Calculations on the point defect P_Se (site 3 of 3) in TiSn2Se6 (space group P-3m1, no. 164) (1 in 24) with r2SCAN+D3(BJ) (remark: doubtful: the moment doesn't fit the electron count, so bands are partly filled on this k-mesh) yield a net spin magnetic moment per cell of 0.785 Bohr magnetons and a maximum spin magnetic moment on a single atom of 0.205 Bohr magnetons.
Experiment gives AlSb (F-43m) a band gap of 1.6 eV. With revPBE+D3, we obtain for AlSb (space group F-43m) a theoretical maximum gap around the Fermi energy of 1.282 eV and a theoretical energy of the lowest unoccupied state relative to the highest occupied state of 1.282 eV.
With GGA-PBEsol, we obtain for the (11-20) surface of ZrTiN2 (space group P-6m2, no. 187) (7.6 Å film) an E_vac − EF of 3.6 eV.
With LDA, we obtain for the (110) surface of VNbN2 (space group Cmc21, no. 36) (3.9 Å film) an electronic DOS in a window of about ±0.2 eV centered on the Fermi energy of 0.902 states/eV per atom.
With WC, we obtain for the (001) surface of alpha-MoSi2 (3.9 Å film) (remark: doubtful: it includes the strain energy of another functional's geometry) a surface formation energy of 2.5 J m-2.
Calculations on the (110) surface of Ag2Cu2Al (space group I4mm) (6.3 Å film) with PBE+D4 yield an electronic DOS in a window of about ±0.2 eV centered on the Fermi energy of 0.369 states/eV per atom.
Experiment gives bulk Ga2PAs (alloy, F-43m) a band gap of 2.0 eV (300 K). With HSE06@PBE, we obtain for the (110) surface of chalcopyrite Ga2PAs (5.9 Å film) a theoretical electronic band gap of 0.9 eV.
With r²SCAN, we obtain for ZrTiSi2 (space group P21/m, no. 11) a ΔEf of -0.9 eV per atom.
Calculations on the neutral point defect Li_i in B1 MgO (54-atom cell, Mg-rich) with PET-OMat-S+D3(BJ) (machine-learned potential) yield a defect formation energy of 3.9 eV.
Calculations on the neutral point defect V_Zn in ZnSiN2 (space group P3m1, no. 156) (36-atom cell, from the pure elements) with GGA-PBE yield a defect formation energy of 3.1 eV.
With LDA, we obtain for InAlP2 (space group P3m1) a highest Γ-point phonon frequency of the simulation cell of 419.4 cm⁻¹.
With LDA, we obtain for a nanosheet of W2S3Se (space group P21/m, no. 11) (2 layers) an ionization potential (IP) of 5.7 eV.
Calculations on the point defect Pb_In (next to 1 As and 3 P) in In6SbAs2P3 (space group P31m, no. 157) (16.7% Pb) with LDA yield a theoretical energy of the lowest unoccupied state relative to the highest occupied state of 0.000 eV.
Calculations on the (100) surface of HfPtGe2 (space group Pmn21) (3.9 Å film) with GGA-PBE yield a mean NN distance of 2.583 Å, a film thickness t from the outermost nuclear positions of 2.877 Å and a shortest interatomic distance of 2.554 Å.
With PET-OMat-S (machine-learned potential), we obtain for the (100) surface of Si3C (space group Pmn21, no. 31) (5.0 Å film) a surface formation energy of 1.4 J m-2.
Calculations on the (11-20) surface of TaNbC2 (space group P-6m2, no. 187) (3.7 Å film) with r²SCAN yield an electronic DOS in a window of about ±0.2 eV centered on the Fermi energy of 0.251 states/eV per atom.
With GGA-PBE, we obtain for Sn substituting for Al (next to 6 Al and 6 Cu) in η2-AlCu (space group C2/m) (6.67% Sn) an electronic DOS in a window of about ±0.4 eV centered on the Fermi energy of 0.210 states/eV per atom.
Calculations on WMoS2Te2 (space group Cm, no. 8) with PET-OMAD-S+D3(BJ) (machine-learned potential) yield a lowest zone-center optical phonon frequency (negative if imaginary) of 135.9 cm⁻¹.
Calculations on the (110) surface of SrB6 (space group Pm-3m, no. 221) (5.9 Å film) with PET-OMat-S (machine-learned potential) yield a surface formation energy of 2.6 J m-2.
With GGA-PBE, we obtain for HfGeO4 (space group Pc, no. 7) an εs of 17.
With GGA-PBE, we obtain for the neutral point defect V_W (site 1 of 4) in WSTe (space group P3m1, no. 156) (36-atom cell, from the pure elements) (remark: doubtful: it includes the strain energy of another functional's geometry) a defect formation energy of 1.6 eV.
Calculations on BaFe2S3 (space group Cmcm, no. 63) with r²SCAN (remark: doubtful: it includes the strain energy of another functional's geometry) yield a ΔEf of -1.0 eV per atom.
Calculations on a neutral N vacancy (next to 6 Ti) in HfTi2N3 (space group P-3m1) (24-atom cell, from the pure elements) with PET-OMat-S (machine-learned potential) yield a defect formation energy of 2.8 eV.
Measurements on bulk SiC (cubic, F-43m) find a smallest direct gap of 6.0 eV (300 K). Calculations on the (10-10) surface of 4H-SiC (8.0 Å film, hydrogen-capped) with GGA-PBE yield a theoretical direct gap Eg,dir of 2.747 eV.
With MS2, we obtain for the (010) surface of In2AlAs2Sb (space group Imm2) (8.6 Å film) a theoretical direct gap Eg,dir of 0.951 eV.
Calculations on the neutral point defect V_Mn in MnSnO4 (space group P2/m, no. 10) (24-atom cell, from the pure elements) with GGA-PBEsol yield a defect formation energy of 8.9 eV.
Calculations on Pd2Pt4Ge3 (space group Amm2, no. 38) with AM05 (remark: doubtful: it includes the strain energy of another functional's geometry) yield a ΔEf of -0.5 eV per atom.
With GGA-PBE, we obtain for AlInGa6Sb8 (space group F-43m) an energy relative to the composition-weighted average of AlGa3Sb4 and InGa3Sb4 in their P-43m forms of 2.420 meV atom⁻¹.
Calculations on Cd2HfGeO6 (space group R3, no. 146) with GGA-PBE yield a cell volume per atom of 12 A^3/atom.
Calculations on YSc2In2N5 (space group C2/m, no. 12) with GGA-PBE (remark: doubtful) yield an orientationally averaged effective hole mass (harmonic average) of 0.744 mₑ.
With r2SCAN+D3(BJ), we obtain for As substituting for S in beta-GaS (space group P63/mmc) (1 in 16) a net spin magnetic moment per cell of 0.938 Bohr magnetons and a maximum spin magnetic moment on a single atom of 0.205 Bohr magnetons.
With GGA-PBE, we obtain for the (001) surface of tetragonal scheelite BiVO4 (space group I41/a, no. 88) (5.8 Å film) an ionization potential (IP) of 7.0 eV.